ScGe2TaO6 in Fm-3m, at 4.5 GPa by DFT-PBE -> electron effective mass m* 0.29 m0
rock-salt strontium selenide in Fm-3m, +2.4% uniaxial strain along [001] by GW (G0W0 from PBE) -> computed Eg 3.5 eV [experiment: unstrained SrSe (NaCl type, Fm-3m): band gap 3.81 eV (single crystal, 2 K, indirect, X conduction band to Γ valence band)]
Ge3Si7 in Cm, +1% biaxial strain in the (100) plane by PBE0@PBE -> computed minimum direct energy gap 2.065 eV
La5YO9 in R3 by DFT-PBE -> unit-cell parameter a 6.748 Å, lattice parameter c 18.41 Å, crystal density 6.363 g/cm3, average nearest-neighbor distance 2.379 Å
spinel AgIn5S8 by SCAN -> computed minimum direct energy gap 0.511 eV
ordered Ge0.75Si0.25 in P63mc, +4.5% shear strain between [0001] and [1-100] by DFT-PBEsol -> minimum optical phonon frequency ω_min at the Γ point (imaginary modes negative) 49.65 cm^-1
NbSe2F in Amm2, at 2 GPa by DFT-PBE -> cell volume per atom 27 A^3/atom
CoCrCl6, 2D form, +4% uniaxial strain along a shortest lattice vector, other dimensions held by DFT (LDA) -> largest atomic spin magnetic moment 2.696 μ_B
tetragonal tungsten trioxide in P4/ncc by DFT-PBEsol -> crystal density 7.069 g/cm3, average nearest-neighbor distance 1.837 Å, unit-cell parameter a 5.273 Å, lattice parameter c 7.835 Å, shortest W nearest-neighbor distance 1.772 Å [experiment: a = 5.288, c = 7.863 Å (diffraction); WO3 (P21/c): density 7.16 g/cm³ (specific gravity)]
wurtzite HgTe in P63mc, on the lattice of CdTe by DFT-PBE (remark: without LO-TO splitting) -> highest optical phonon frequency at Γ 129 cm^-1 [experiment: HgTe (zinc blende, F-43m): highest zone-centre phonon 116 cm⁻¹ (film, 1.5 K, resonant Raman scattering)]
fcc titanium by DFT-PBE -> density of states N(E) averaged over approximately EF ± 0.2 eV 1.724 states/eV per atom, ⟨vF⟩ 3.367 10⁵ m/s, total energy with respect to the body-centered cubic phase -51.29 meV/atom
ordered Ge0.4Si0.6C in P3m1, +3% biaxial strain in the (0001) plane, other dimensions held by DFT-PBE -> strain energy 30.72 meV/atom, mean in-plane normal stress in the tension-positive convention 13.84 GPa
LiAg7 in Fm-3m by GFN1-xTB (tight binding) -> longitudinal wave velocity of the polycrystalline aggregate 3.795 km/s, transverse elastic wave velocity in the polycrystal 1.595 km/s, elastic-constant Debye temperature TD 203.4 K
Rb5PH2 in P4/mmm by PBE+D3(BJ) -> crystal density 2.611 g/cm3, average nearest-neighbor distance 2.913 Å, unit-cell parameter a 5.580 Å, mean bond length between the Rb site and its 2 nearest neighbours 2.825 Å
Si6C5Ge in Cm by DFT-PBE -> unit-cell parameter a 16.95 Å, lattice constant b 3.163 Å, lattice parameter c 5.653 Å, crystal density 3.493 g/cm3, average nearest-neighbor distance 1.932 Å, lattice parameter β (conventional cell) 109.1 deg
rutile manganese(II) fluoride in P42/mnm, +2.4% biaxial strain in the (001) plane by DFT-PBEsol (remark: not the ground state; without LO-TO splitting) -> highest optical phonon frequency at Γ 440 cm^-1 [experiment: unstrained MnF2 (P42/mnm): highest zone-centre phonon 476 cm⁻¹ (polarized Raman scattering at room temperature)]
BaCdOSe in Pm by DFT-HSE06 -> computed Eg 1.2 eV
cubic strontium titanate in Pm-3m, -0.5% uniaxial strain along [001] by AM05 -> cell volume per atom 12 A^3/atom [experiment: unstrained SrTiO3 (Pm-3m): volume 11.91 Å³/atom (diffraction)]
ordered CdS0.5Se0.5 in P3m1, -3% biaxial strain in the (0001) plane by MACE-MPA-0 (machine-learned potential) -> minimum optical phonon frequency ω_min at the Γ point (imaginary modes negative) 34.86 cm^-1
LiPdAl2 in Fm-3m by DFT (LDA) -> cell volume per atom 13 A^3/atom [experiment: volume 13.81 Å³/atom (diffraction)]
BeHg3Zn2Te6 in Cm by AM05 (remark: doubtful: it includes the strain energy of another functional's geometry) -> ΔEf -0.2 eV/atom
HfSn4S10 in P-3m1 by GLLB-SC -> directional harmonic mean hole mass ⟨1/mh*⟩⁻¹ 1.228 m0
NiPt in R-3m by PET-OMat-S (machine-learned potential) -> ΔEf -0.1 eV/atom [experiment: NiPt (P4/mmm): formation enthalpy -19 kJ/mol (298 K, calorimetry)]
RuFe2Pt in P4/mmm, +1% biaxial strain in the (001) plane by DFT-PBE -> density of states N(E) averaged over approximately EF ± 0.4 eV 0.941 states/eV per atom, largest atomic spin magnetic moment 2.658 μ_B
ordered In0.2Al0.8Sb in Cm by DFT-PBEsol -> mean bond length between the Al site and its 4 nearest neighbours 2.669 Å
Nd2HgSnO6 in P4/mmm by DFT-PBEsol -> density of states N(E) averaged over approximately EF ± 0.2 eV 0.765 states/eV per atom, spin polarisation near the Fermi level 92.87 %, largest atomic spin magnetic moment 3.146 μ_B
Re2AgGa in P4/mmm by DFT-r2SCAN -> unit-cell parameter a 2.994 Å, lattice parameter c 6.668 Å, crystal density 15.28 g/cm3, average nearest-neighbor distance 2.634 Å
ordered Sn1.5Ge0.5C in Imm2 by PET-MAD-S 1.6 (machine-learned potential) -> cell volume per atom 22 A^3/atom
FeIrNi2 in Pmm2, at 12 GPa by DFT-PBE -> spin polarisation near the Fermi level -2.42 %, largest atomic spin magnetic moment 2.809 μ_B
Zn4Bi2S in P4/mmm by PET-MAD-S 1.6 (machine-learned potential) -> cell volume per atom 24 A^3/atom
Ca3NAs in Pnma by HSE06@PBE -> computed Eg 1.9 eV
FeSi-type cobalt monosilicide, -3% biaxial strain in the (001) plane, other dimensions held by DFT-PBEsol -> minimum optical phonon frequency ω_min at the Γ point (imaginary modes negative) 223.2 cm^-1